Calculated properties

crystal & symmetry & system & theory & remark & calculated E$_{g}$ [eV] & lab value \\
\hline
tetragonal AlB$_{2}$N$_{2}$P & I-4m2 & (100) surface, 5.9 Å thick film & HISS & doubtful: the cells may differ in a second way, such as a distortion that only some of them made, so their differences needn't come from the stated change & 2.10 & - \\
orthorhombic V$_{3}$AsN & Cmcm & (110) surface, 5.9 Å thick film & hybrid DFT (HSE06) & - & 0.00 & bulk V3AsN (filled Re3B type, Cmcm): band gap = 0 eV (a metal, no gap) \\
triclinic NbSe$_{2}$Cl$_{2}$ & P-1 & - & GW (G0W0@PBE) & - & 1.86 & - \\
HfPd6Zn5 & Cmmm & (010) surface, 12.0 Å film & rev-vdW-DF2 & - & 0.00 & - \\
In2BiSe & C2/m & - & DFT (r2SCAN) & - & 0.00 & - \\
Ge2SeTe & R3m & - & MGGAC & - & 0.37 & - \\
rhombohedral Ni$_{7}$Ca$_{3}$Ge$_{2}$ & R-3m & - & DFT (r2SCAN) & - & 0.00 & - \\
tetragonal Mn$_{3}$TaTi$_{2}$ & P4/mmm & (101) surface, 11.3 Å thick film & TASK & doubtful & 0.00 & - \\
trigonal ZnCd$_{2}$Se$_{3}$ & P31m & (10-10) surface, 18.8 Å thick film & r2SCAN+D4 & - & 1.67 & bulk ZnCd2Se3 (alloy, P63mc): band gap = 1.99 eV (295 K, photoluminescence) \\
tetragonal PdPt$_{4}$Co & P4/mmm & - & WC & - & 0.00 & - \\
orthorhombic Ga$_{3}$In$_{2}$As$_{4}$Sb & Imm2 & - & WC & - & 0.00 & - \\
triclinic PdSeI$_{2}$ & P-1 & - & hybrid DFT (HSE06) & - & 0.78 & - \\